Within rev-vdW-DF2, MoSeTe (P63mc) (at 8 GPa) is found to have a lowest optical phonon frequency at Γ (imaginary shown as negative) of 44.51 1/cm.
Within PET-OMAD-S (machine-learned potential), monoclinic PtSnS2Te2 (P2/m, No. 10) (-1.5% (001) biaxial strain) is found to have a volume of 23.2 Å³ per atom.
Within LDA, trigonal magnesium mercury sulfide MgHg2S3 (P3m1, No. 156) (remark: doubtful: the gap is so narrow that the bands may be crossed or inverted) is found to have a calculated bandgap of 0.11 eV.
hexagonal tantalum carbide TaC (P-62m, No. 189) (fixed TaN cell) was studied in PBEsol, where its DOS within ~0.2 eV of EF equals 0.665 states/eV per atom.
Within HSE06, CdI2-type MgI2 (P-3m1) (+1% biaxial strain in the (0001) plane) is found to have a calculated Eg^dir of 4.619 eV.
Within MACE-MPA-0+D3(BJ) (machine-learned potential), SnGeSi2O8 (P2/m) (-1.2% biaxial strain in the (001) plane) is found to have an E(ε) − E(0) of 3.261 meV atom⁻¹ and an average in-plane normal stress (+ tensile, − compressive) of -4.663 GPa.
Within GW (G0W0@PBE), wurtzite MgO (P63mc, No. 186) (uniaxially strained by +1.6% along [11-20]) is found to have a calculated Eg^dir of 5.500 eV. Experiment gives unstrained MgO (Fm-3m) a band gap of 7.67 eV (ground-state structure, not zinc-blende; at Γ).
Ga3Al3P2N4 (Cm) was studied in PBEsol, where its average P-site bond length (4 nearest neighbors) equals 2.335 Å.
Within WC, trigonal Hg3S2Se (P-3m1, No. 164) (remark: doubtful) is found to have a DOS within ~0.2 eV of EF of 0.443 states/eV per atom.
Within r2SCAN, rhombohedral scandium lutetium oxide ScLuO3 (R-3c, No. 167) is found to have a CBM effective mass of 0.70 m_e.
tetragonal Ge5STe4 (I4/mmm, No. 139) (at 4 GPa) was studied in PBEsol, where its calculated bandgap equals 0.00 eV.
Within r2SCAN+D3(BJ), Bi2O3 (Fd-3m) is found to have a volume of 17.5 Å³ per atom. As measured, Bi2O3 (P-421c) has a volume of 16.88 Å³/atom (diffraction).